Simulation summary

crystal & space group & system & functional & result & expt. \\
\hline
K$_{2}$AuP & #63 & - & r2SCAN & volume per atom 28.0 Å3/atom & volume 27.90 Å³/atom (diffraction) \\
Sr$_{7}$PbCu$_{8}$O$_{16}$ & #139 & - & r2SCAN+U & formation enthalpy -1.85 eV per atom & - \\
ordered GaTe$_{0.5}$Se$_{0.5}$ & #160 & - & G0W0 with spin-orbit coupling & computed energy band gap 1.40 eV & GaTe0.5Se0.5 (alloy, monoclinic, C2/m): band gap 1.8 eV (nanostructure, photoluminescence) \\
rhombohedral lanthanum aluminum oxide & - & - & HSE06 with spin-orbit coupling where it matters, over all directions & electron effective mass 0.58 m_0 & - \\
Bi$_{3}$OSe$_{3}$ & #176 & neutral $\mathrm{v_{Bi}}$ & r2SCAN+rVV10 & vacancy-induced change in total magnetic moment 0.00 Bohr magnetons & - \\
NiSb2 & Pnnm & - & r2SCAN & average vacancy-set energy 1.63 eV & - \\
ZnTa2O6 & Pbcn & - & r2SCAN & elastic shear modulus 74 GPa; Young's modulus 193 GPa & - \\
dicobalt silicide (Co$_{2}$Si) & #38 & - & r2SCAN & max. atomic moment 1.62 Bohr magnetons; magnetisation μ$_{0M}$ 0.80 T; absolute value of the spin polarization at E$_{F}$ 60 %; magnetic energy difference ΔE = E$_{other}$ − E$_{FM}$ (lowest-energy other order) 8 meV per magnetic atom & - \\
Cu$_{5}$Cr$_{2}$O$_{10}$ & #2 & - & r2SCAN+U+rVV10 & bulk modulus B 74 GPa & - \\
tetragonal tungsten silicide & - & - & r2SCAN+rVV10 & formation enthalpy -0.33 eV per atom & formation enthalpy -91.8 kJ/mol \\
Cu$_{2}$BeSiTe$_{4}$ & #121 & - & HSE06 & computed energy band gap 0.81 eV & - \\
NiCu$_{15}$ & #187 & (10$\bar{1}$0) surface, nonmagnetic calculation & r2SCAN & surface energy per unit area 1.66 J m⁻² & - \\